First-principles data

crystal  space group  system  functional  result  experiment
trigonal Mg2CaSb2  P-3m1  temperature: 300, grain: 50  Boltzmann equation in PET-MAD, on a structure that the potential relaxed and DFT didn't  isotropic average of the lattice thermal conductivity κl at room temperature from MLP-based BTE calculations 4.87 W m-1 K-1; lattice thermal conductivity (LTC) along the highest-LTC direction, MLFF-based BTE, 300 K 4.90 W m-1 K-1; lowest directional lattice thermal conductivity at room temperature from the Boltzmann transport equation with a machine-learning interatomic potential 4.80 W m-1 K-1; MLIP-based Boltzmann-transport lattice thermal conductivity anisotropy (highest/lowest direction) at room temperature 1.02; mean lattice contribution to the thermal conductivity at room temperature with all elements monoisotopic (Boltzmann equation, machine-learnt potential) 4.93 W m-1 K-1; MLIP-BTE average phonon linewidth normalized by frequency at room temperature 1.6 %  thermal conductivity 4.55 W/(m K) (polycrystal, 295 K, laser flash)
triclinic ordered Cd0.5Zn0.5V2O6  P-1  -  HSE06  calculated bandgap energy 3.72 eV  -
tetragonal SrRaSb  P4/nmm  -  r²SCAN+rVV10  maximum on-site magnetic moment 0.20 Bohr magnetons; saturation magnetic polarisation Js 0.00 T; unsigned degree of spin polarisation at EF 0.0 %; energy gain of the FM state over the most stable alternative spin configuration -10 meV per magnetic atom  -
Rb6HgTe4  P63mc  -  r²SCAN, static, by perturbation theory  static Kurtz–Perry coefficient dKP 6.08 pm/V; static SHG coefficient d for parallel polarizations in the optimal direction 14.96 pm/V  -
rhombohedral Ra2AsCl  R-3m  -  r²SCAN+rVV10  theoretical density 5.95 g/cc; energy above the lowest-energy combination of other phases -13 meV atom⁻¹; cohesive energy 3.83 eV atom⁻¹  -
orthorhombic In2Te3  Pmmn  -  r²SCAN+rVV10  theoretical density 5.62 g/cc; energy above the lowest-energy combination of other phases 21 meV atom⁻¹; cohesive energy 2.95 eV atom⁻¹  In2Te3 (F-43m): cohesive energy 2.72 eV per atom (heats of formation); In2Te3 (sphalerite, F-43m): density 5.8 g/cm³ (high-temperature form)
K5Ti3O6F5  P21/m  -  r²SCAN+rVV10, at 0 K, by one route  spontaneous polarisation 0.0 μC cm⁻²  -
trigonal CdMg2P2  P-3m1  -  r2SCAN  volume per atom 20.2 Å³ per atom  -